Simulation summary

When TaNbO₅ in #10 is calculated with DFT-PBEsol, the V/N is 17 Å3/atom.

When InGa₂SbAs₂ in #156 is calculated with DFT-PBE (remark: without LO-TO splitting), the top zone-centre optical mode is 239 cm⁻¹.

We ran DFT-r2SCAN on marcasite-type RuSb2 in Pnnm (+1.5% biaxial strain in the (100) plane) (remark: without LO-TO splitting) and found that its top zone-centre optical mode is 237 cm⁻¹.

We ran DFT (LDA) on Cd₆ZnS₇ in #119 and found that its theoretical minimum direct band gap is 1.037 eV.

We ran rSCAN on a nanosheet of NbS₂Cl₂ (with the lattice vectors of NbS₂Br₂) and found that its ionization energy is 6.0 eV.

We ran DFT-PBEsol on Ti3Sn in Pm-3m and found that its DOS at E_F is 1.224 states/eV per atom and its Fermi-surface average of v_F is 2.036 10⁵ m/s.

In the lab, CaMgSi2O6 (C2/c) shows a refractive index of 1.67 (diopside, at 589 nm, single listed index). We ran DFT-PBEsol on diopside (CaMgSi2O6) in C2/c and found that its lowest zone-center optical phonon frequency (negative if imaginary) is 109.7 cm⁻¹, its mean high-frequency relative permittivity is 3.058 and its mean long-wavelength refractive index is 1.749.

When BeGeCTe in I212121 (+3% biaxial strain in the (010) plane) is calculated with DFT-PBE, the N(E) within ~0.2 eV of E_F is 0.199 states/eV per atom.

We ran PW91 on ZnSnS₂ in #25 and found that its formation enthalpy is -0.5 eV atom⁻¹.

We ran DFT-PBE on Mg₂SnGeN₄ in #7 (+2% strain along the [001] axis, no transverse cell relaxation) and found that its average electron effective mass is 0.20 mₑ.

Experiment gives BeS (F-43m) at ambient pressure a band gap of 5.5 eV. We ran DFT-PBEsol on wurtzite beryllium sulphide (under 10 GPa pressure) and found that its theoretical energy gap is 3.1 eV.

When Ti₄MoC₅ in #166 is calculated with SCAN, the N(E) within ~0.2 eV of E_F is 0.225 states/eV per atom.

We ran SevenNet-l3i5 (machine-learned potential) on 2H-SiGe and found that its B_0 is 72 GPa.

When α-GeTe in R3m (+1.2% uniaxial strain along [0001]) is calculated with DFT-PBE, the strain energy per atom is 0.353 meV atom⁻¹ and the longitudinal stress in uniaxial tension (+) or compression (−) is 0.095 GPa.

When HfMn2 in P63/mmc is calculated with PW91, the N(E) within ~0.4 eV of E_F is 1.248 states/eV per atom.

We ran DFT (LDA) on ZrTaSiN in R3m (on the lattice of ZrVSiN) and found that its N(E) within ~0.2 eV of E_F is 0.500 states/eV per atom and its Fermi-surface average of v_F is 5.229 10⁵ m/s.

When Cd₄Zn₂S₅Te in #156 (under 0.5 GPa pressure) is calculated with Stillinger-Weber (force field), the lowest zone-center optical phonon frequency (negative if imaginary) is 41.19 cm⁻¹.

We ran PET-OMat-S (machine-learned potential) on WPt in #123 and found that its V/N is 16 Å3/atom.

We ran DFT-PBEsol on In4PAs3 in R3m and found that its V/N is 28 Å3/atom.

We ran rev-vdW-DF2 on PdRuCo₈ in #10 and found that its N(E) within ~0.2 eV of E_F is 1.312 states/eV per atom, its spin polarization near E_F is -39.46 % and its largest atomic spin magnetic moment is 1.693 μ_B.

Measurements on RbBe2BO3F2 (R32) at ambient pressure find an optical gap of 7.75 eV (UV absorption edge). We ran DFT-r2SCAN on RbBe2BO3F2 in R32 (at 5 GPa) and found that its theoretical energy gap is 7.6 eV.

When NbZrO₄ in #123 is calculated with MACE-MPA-0 (machine-learned potential), the V/N is 11 Å3/atom.

We ran DFT-PBE on GeZr₃O₈ in #25 (with the lattice vectors of HfZr₃O₈) and found that its theoretical minimum direct band gap is 1.557 eV.

We ran r2SCAN+D3(BJ) on Hf₂ZrTiS₂Se₆ in #8 (-0.75% (100) biaxial strain) and found that its V/N is 23 Å3/atom.

We ran Stillinger-Weber (force field) on Cd₃ZnS₃Se in #6 and found that its V/N is 24 Å3/atom.

When Cd3S2Se in Cm is calculated with PW91, the average electron effective mass is 0.10 mₑ.

When Ti₄MoN₃ in #194 is calculated with PET-OMat-S (machine-learned potential), the V/N is 11 Å3/atom.

In the lab, CuAlO2 (delafossite, R-3m) shows a highest zone-centre phonon of 767 cm⁻¹ (powder, Raman spectroscopy). When cuprous aluminate in #156 is calculated with MACE-MPA-0 (machine-learned potential) (remark: without LO-TO splitting), the top zone-centre optical mode is 786 cm⁻¹.

When CoNiGeSi in #11 (+2% (010) biaxial strain) is calculated with MACE-MPA-0 (machine-learned potential), the V/N is 13 Å3/atom.

We ran DFT-PBEsol on Ni2MgSn in Fm-3m and found that its N(E) within ~0.2 eV of E_F is 0.519 states/eV per atom and its Fermi-surface average of v_F is 6.333 10⁵ m/s.

We ran PBE+D3(BJ) on niobium(V) oxide in #11 ([100] axis strained uniaxially by -1.2%) and found that its distance from oxygen to the furthest atom in its first coordination sphere is 2.197 Å and its ⟨ε_⊥⟩ is 0.338 %.

When GaAl₂PN₄ in #25 (with the lattice vectors of GaAl₂BN₄) is calculated with vdW-DF-C09, the N(E) within ~0.2 eV of E_F is 0.212 states/eV per atom.